First-principles data

2H-MnBaO3 (space group P6_3/mmc) by GGA-PBE (remark: not the ground state) => maximum spin magnetic moment on a single atom 2.450 μB [measured: ordered moment = 1.31 μB (for Mn, 1.7 K, neutron powder diffraction)]
TaNbP2 (space group P4/mmm) by PET-OMAD-S (machine-learned potential) => heat of formation -0.59 eV atom⁻¹
MoW2S5Se, two-dimensional structure, +0.5% uniaxial strain along a shortest lattice vector by GGA-PBEsol => calculated direct gap Eg,dir 1.734 eV
NaLiAsPN4 (space group I-4), +0.75% uniaxial strain along [001] by HSE06@PBE => calculated E_gap 5.46 eV
zinc-blende CuCl, -1.5% biaxial strain in the (110) plane by GGA-PBE => ρ 4.169 g/cc, avg. NN distance rNN 2.332 angstrom, shortest Cu–X distance (X in the first shell) 2.332 angstrom, longest center-to-vertex distance in the Cu coordination polyhedron 2.350 angstrom, lattice strain perpendicular to the (110) planes 1.763 % [measured: unstrained CuCl (zincblende, F-43m): density = 4.136 g/cm³]
V4NiMnO12 (space group C2) by r²SCAN => maximum spin magnetic moment on a single atom 4.430 μB
Zr3N2O3 (space group Cmc2_1), +0.75% biaxial strain in the (001) plane by GGA-PBEsol => lattice parameter along the a axis 3.982 angstrom, b lattice parameter 10.77 angstrom, c-axis length 10.66 angstrom, ρ 5.080 g/cc, avg. NN distance rNN 2.079 angstrom, shortest Zr–X distance (X in the first shell) 2.043 angstrom
YLaO3 (space group P3m1) by LDA => ρ 6.426 g/cc, avg. NN distance rNN 2.292 angstrom, lattice parameter along the a axis 3.757 angstrom, c-axis length 5.830 angstrom, mean distance between the yttrium site and the 4 closest atoms 2.207 angstrom
WNb (space group Cmmm), on the lattice of VW by GGA-PBE (remark: without LO-TO splitting) => highest-frequency Γ mode without LO–TO splitting 300 cm⁻¹
Ca2Pb3SnSb2 (space group P-4m2), +1.5% shear strain between [110] and [001] by LDA => density of states within about 0.2 eV of the Fermi energy 0.555 states/eV per atom
Ge3Si3N8 (space group Pm), +1.5% biaxial strain in the (100) plane, other dimensions held by GGA-PBEsol => orientationally averaged effective hole mass (harmonic average) 1.172 m_0, strain energy 7.711 meV atom⁻¹, ⟨σ∥⟩ (tension positive) 7.122 GPa
SnSi3 (space group R3m), +1% uniaxial strain along [11-20] by GFN1-xTB (tight binding) => volume 24.2 A^3/atom
Al4Ga2PAs5 (space group P3m1) by SCAN => me* 0.12 m_0
ordered SnS1.5Te0.25Se0.25 (space group Pm) by PBE+D3(BJ) => density of states within about 0.4 eV of the Fermi energy 0.118 states/eV per atom
vacancy-ordered double perovskite PdCs2Cl6 (space group Fm-3m) by GGA-PBE => volume 32.6 A^3/atom
WMoO6 (space group Cmcm), -4.5% biaxial strain in the (001) plane, other dimensions held by GGA-PBEsol (remark: doubtful) => shortest Mo–X distance (X in the first shell) 1.704 angstrom
GeBiGaS4 (space group R3m), on the lattice of GeBiSbS4 by rev-vdW-DF2 => avg. NN distance rNN 2.608 angstrom, mean distance between the gallium site and the 6 closest atoms 2.621 angstrom
CaMnSSe (space group Cm), +0.8% uniaxial strain along [100] by GGA-PBEsol => lattice parameter along the a axis 6.822 angstrom, b lattice parameter 3.871 angstrom, c-axis length 6.661 angstrom, ρ 4.145 g/cc, avg. NN distance rNN 2.661 angstrom, shortest Se–X distance (X in the first shell) 2.671 angstrom
TaWN2 (space group P-3m1) by PET-OMat-S (machine-learned potential) => heat of formation -0.65 eV atom⁻¹
ordered Si0.5Ge0.25Sn0.25 (space group P3m1), +0.75% uniaxial strain along [11-20] by PET-OMAD-S (machine-learned potential) => volume 24.1 A^3/atom
MgO (space group P4_2/mnm) by PET-OMAD-S (machine-learned potential) => volume 12.5 A^3/atom [measured: MgO (Fm-3m): volume = 9.35 Å³/atom (300 K, diffraction)]
VNbTa2O10 (space group Pm), -1.5% uniaxial strain along [001] by GGA-PBE => longest center-to-vertex distance in the Ta coordination polyhedron 2.223 angstrom, average transverse strain 0.559 %
MoZrHf2N4 (space group P3m1), +0.8% uniaxial strain along [11-20] by GGA-PBEsol => average transverse strain -0.180 %
VOCl (space group Pmmn), -2.4% biaxial strain in the (001) plane, other dimensions held by vdW-DF2 => net magnetization 0.67 μB per atom
ordered Ta0.5Nb1.5CN (space group Cm) by LDA => volume 12.4 A^3/atom
1T-PtSe2 by LDA (remark: doubtful) => Fermi velocity averaged over the Fermi surface 4.011 10⁵ m/s
AlBiSc2O6 (space group R3), on the lattice of Sc2InAlO6 by RPBE => orientationally averaged effective hole mass (harmonic average) 1.927 m_0
NiSr2TeO6 (space group I4/m), +0.5% uniaxial strain along [001] by r²SCAN (remark: not the ground state) => volume 12.4 A^3/atom [measured: unstrained NiSr2TeO6 (C2/m): volume = 12.33 Å³/atom (diffraction)]
hcp Al (space group P63/mmc) by GGA-PBE (remark: without LO-TO splitting) => highest-frequency Γ mode without LO–TO splitting 315 cm⁻¹
PtLi8O6 (space group R-3), at 2.5 GPa by PBE0@PBE => calculated E_gap 4.77 eV
trigonal Se (space group P3221), at 2 GPa by PBE+D3(BJ) => lattice parameter along the a axis 3.920 angstrom, c-axis length 5.153 angstrom, ρ 5.738 g/cc, avg. NN distance rNN 2.459 angstrom, shortest Se–X distance (X in the first shell) 2.459 angstrom, longest center-to-vertex distance in the Se coordination polyhedron 2.459 angstrom [measured: Se (P3121) at ambient pressure: density = 4.82 g/cm³ (298 K); Se (grey, hexagonal (A8), P3121) at ambient pressure: a = 4.364, c = 4.959 Å (293 K)]
PdYSb (space group F-43m), on the lattice of YNiSb by HSE => calculated direct gap Eg,dir 1.595 eV